Calculated properties

Q: What does DFT-LDA give for MnGeO3 in Pbca?
A: The cell volume per atom is 12 A^3/atom.
As measured, it has a volume of 12.20 Å³/atom (diffraction).